Crystal; Symmetry; System; Functional; Volume [Å³ per atom]; experiment
GeSn2N4; P21/m; +3% biaxial strain in the (001) plane; DFT (PBE); 16.1; -
orthorhombic W3MoO12; Pmm2, #25; -1.6% equibiaxial strain in (001); MACE-MPA-0 (machine-learned potential); 14.3; -
orthorhombic CoFe; Amm2, #38; -; EAM (force field); 11.4; CoFe (Pm-3m): volume = 11.66 Å³/atom (diffraction)
trigonal Ga5AlN5P; P3m1, #156; +1.5% equibiaxial strain in (0001); DFT (PBE); 13.2; -
orthorhombic NaBCl4; Cmcm, #63; -; PBE+D3(BJ); 23.3; -
paratellurite (TeO2); -; -1.5% equibiaxial strain in (100); PET-OMAD-S (machine-learned potential); 14.4; unstrained TeO2 (P41212): volume = 14.66 Å³/atom (diffraction)
tetragonal Ta2O5; I4/mmm, #139; -; DFT (PBEsol); 18.6; Ta2O5 (Pmmm): volume = 12.73 Å³/atom (diffraction)
monoclinic In3Ga3N4Sb2; Cm, #8; +3% equibiaxial strain in (100); DFT (PBEsol); 18.4; -
Hf2SnGeO8; Cmmm; -; DFT (PBEsol); 11.6; -
tetragonal NbWCr2N2; P4/nmm, #129; +0.75% equibiaxial strain in (100); DFT (PBE); 11.1; -
orthorhombic W2MoVS8; Pmm2, #25; +0.75% equibiaxial strain in (010); PBE+D3(BJ); 17.3; -
rhombohedral Al2Ga3As5; R3m, #160; -; DFT-LDA; 22.3; -
face-centered cubic Au; -; at 5 GPa; DFT (PBEsol); 16.6; Au (Fm-3m) at ambient pressure: volume = 16.88 Å³/atom (293 K, diffraction)
Sr2TiMnO6; P4/mmm; P4/mmm order with 33% unlike pairs; MACE-MPA-0 (machine-learned potential); 12.0; -
monoclinic GaAlSe3; C2/m, #12; -; DFT (PBEsol); 22.1; -
tetragonal BaFe2ZrO6; P4/mmm, #123; -; r2SCAN meta-GGA; 11.4; -